InGa2AlSb4 in P3m1; TASK; mean electron mass: 0.06 m_e
Al2S3 (aluminium sulphide) in R-3; sX-LDA; computed band gap: 2.7 eV; vs observed: Al2S3 (wurtzite): band gap = 4.1 eV (298 K)
ScAgSn2 in P4/mmm; WC (remark: doubtful); mean Fermi velocity: 5.662 10⁵ m/s
ZnHg3SeTe3 in R3m; PBEsol (remark: doubtful: the gap is so narrow that the bands may be crossed or inverted); computed band gap: 0.0 eV
Cu2InAlS2Se2 in C2; M06-2X; computed band gap: 4.7 eV
CsHS3 in P21; PET-OMat-S (machine-learned potential); shear modulus (Hill average): 3.50 GPa; Young's modulus (Hill average): 8.79 GPa; Poisson's ratio (Hill average): 0.257; longitudinal speed of sound in a polycrystal: 2.062 km/s; transverse speed of sound in a polycrystal: 1.178 km/s; elastic Debye temperature: 125.0 K
AgBS2 in I-42d; PET-OMat-S+D3(BJ) (machine-learned potential); volume: 16 Å³/atom
2H-MoTe2 in P63/mmc; optB86b-vdW; computed smallest direct gap: 0.996 eV; vs observed: smallest direct gap = 1.06 eV (spectroscopic ellipsometry)